Calculated properties

CsTcF6 [R-3m] | r2SCAN | mass density 3.955 g/cc | ⟨dNN⟩ 2.027 Å | unit-cell parameter a 7.948 Å | c 7.938 Å | mean distance between the technetium site and the 6 closest atoms 1.877 Å
intermetallic HfPdBi [P-62m] | AM05 | calculated band gap 0.00 eV
intermetallic Ti4CoAg8Al3 [P4/mmm], at 8 GPa | HSE06 | magnetic moment 0.43 μB/atom
In3GaP3Bi [Cm] | PBEsol | formation energy per atom -0.09 eV/atom
GeSb2Te4 [R-3m] | LDA | density of states N(E) averaged over approximately EF ± 0.2 eV 0.329 states/eV per atom
cesium indium chloride (Cs2InCl5) [P4/mmm], uniaxially strained by +0.5% along [100] | PBEsol | atomic volume 34.9 Å^3/atom
C34H44 [P-1], at 1 GPa | HISS | calculated band gap 2.30 eV
H2TaNbO6 [R3] | GW (G₀W₀@r2SCAN) | calculated minimum vertical band gap 4.117 eV
lithium zinc gallium sulfide (LiZn2GaS4) [I-42m], (100) biaxial strain, ε = -2.4% | HSE06 | calculated band gap 3.76 eV
Ti2PtNiSi2 [R3m] | r2SCAN | unit-cell parameter a 4.040 Å | c 19.82 Å | mass density 7.213 g/cc | ⟨dNN⟩ 2.426 Å
alpha-elemental nitrogen [Pa-3], +1.5% shear, axes [001] and [110] | PET-MAD-S 1.6+D3(BJ) (machine-learned potential) | strain energy -0.622 meV atom⁻¹ | shear stress τ 0.021 GPa
Ta5Al6 [Cmmm] | PBEsol | density of states N(E) averaged over approximately EF ± 0.4 eV 0.512 states/eV per atom
intermetallic Ti3WRu3Co [P4mm] | PBEsol | atomic volume 13.9 Å^3/atom
C40 NbSi2 [P6222] | PBEsol | formation energy per atom -0.66 eV/atom; vs experiment: formation enthalpy -138.2 kJ/mol
intermetallic Sc3Ag2 [I4/mmm] | HSE06 | atomic volume 21.5 Å^3/atom
TaWCo3Cu [R3m] | r2SCAN+rVV10 | atomic volume 12.7 Å^3/atom
C26H10F2N4S2 [P-1], at 3 GPa | r2SCAN+D3(BJ) (remark: doubtful: the cell isn't fully relaxed) | atomic volume 9.6 Å^3/atom; vs experiment: C26H10F2N4S2 (P-1) at ambient pressure: volume 11.63 Å³/atom (298 K, diffraction)
InGa3BP5 [R3m] | GW (G₀W₀@r2SCAN) | calculated band gap 0.92 eV
BaLi4As2 [R-3m], on the lattice of BaLi4Sb2 | LDA (remark: doubtful) | effective mass of electrons 0.39 m_e
MgZn4Se2Te3 [R3m] | MACE-MPA-0 (machine-learned potential) | atomic volume 28.3 Å^3/atom
intermetallic Pd2AuTl [Fm-3m] | WC | density of states N(E) averaged over approximately EF ± 0.4 eV 0.421 states/eV per atom
scandium cobalt arsenide (Sc2CoAs) [Amm2], (010) biaxial strain, ε = +1.2% | PBEsol | atomic volume 17.0 Å^3/atom
lithium iridium selenide (LiIrSe2) [P-3m1], at 4 GPa | PBEsol | Hill shear modulus 50.08 GPa | E_Hill 126.1 GPa | elastic constant C11 202.0 GPa | elastic constant C12 78.02 GPa | elastic constant C13 51.80 GPa
Sc2Sb2S3Te3 [P2/m] | BEEF-vdW (remark: doubtful: so small a gap may close between the k-points) | calculated band gap 0.08 eV